Calculated properties

Calculations on a neutral In vacancy in chalcopyrite AgInS2 [I-42d] (32-atom cell) with r2SCAN yield a mean outward shift of the defect site's first shell of neighbours of -0.087 Å and a largest shift of a host atom of 0.234 Å.
With PBE+rVV10L, we obtain for Ti incorporated on the W sublattice (site 2 of 2) in WMoN$_2$ [P3m1] (1 out of 8) a density of states within about 0.4 eV of the Fermi level of 0.423 states/eV per atom.
With PBEsol, we obtain for the (11-20) surface of PtSeTe [P3m1] (3.9 Å film) a surface energy of 0.72 J/m2.
With PBE, we obtain for a neutral vacancy on the O sublattice (site 2 of 2) in hollandite-type KIr$_4$O$_8$ [I4/m] (26 atoms per supercell, pure elements as reference) a defect formation energy of 2.62 eV.
Calculations on F incorporated on the O sublattice in NiO [R$\bar{3}$m] (1 out of 14) with PBEsol yield a substitution energy of 0.45 eV.
Calculations on a SnSi$_4$C$_2$Ge$_3$(010) slab [Cm] (3.6 Å thick) with PET-OMAD-S (machine-learned potential) yield a surface energy of 1.00 J/m2.
With PBEsol, we obtain for NiAs$_2$ [C2/c] (remark: doubtful: the gap is so narrow that the bands may be inverted) a hole mass (harmonic mean over directions) of 0.494 m_e.
Measurements on HfTiO4 (orthorhombic, Pbcn) find an optical gap of 3.42 eV (nanostructure, nanocrystalline sputtered film, allowed indirect transition, optical transmission). Calculations on HfTiO$_4$ [I4$_1$/a] with optB88-vdW yield a calculated band gap of 3.14 eV.
With r2SCAN, we obtain for the (11-20) surface of Al3NPAs [P3m1] (5.5 Å film) a calculated smallest direct gap of 1.034 eV.
With r2SCAN, we obtain for the (010) surface of Hf4NbC3N2 [Imm2] (6.8 Å film) a work function of 2.88 eV.
With PET-OMAD-S+D3(BJ) (machine-learned potential), we obtain for a sheet of AgInI4 [P2/m] (2 layers) a cleavage energy of 0.44 J/m2.
Calculations on Chevrel-phase BaMo$_6$S$_8$ with MS2 yield a density of states within about 0.4 eV of the Fermi level of 0.475 states/eV per atom.
With PBEsol, we obtain for SnGe [F-43m] a volume of 28.5 Å³/atom.
Calculations on the (0001) surface of Pt2Sn3 [P63/mmc] (13.0 Å film) with PBE (remark: doubtful: it includes the strain energy of another functional's geometry) yield a surface energy of 0.65 J/m2.
Calculations on a neutral vacancy on the S sublattice in a sheet of TaS$_2$ (36-atom supercell) with PBEsol yield a density of states within about 0.4 eV of the Fermi level of 0.459 states/eV per atom.
Measurements on TaSe2 (P63/mmc) find a work function of 5.5 eV (film, 4 layers, in-situ ultraviolet photoemission). With LDA, we obtain for a sheet of TaSe$_2$ [P6$_3$/mmc] (1 ML) a work function of 5.47 eV.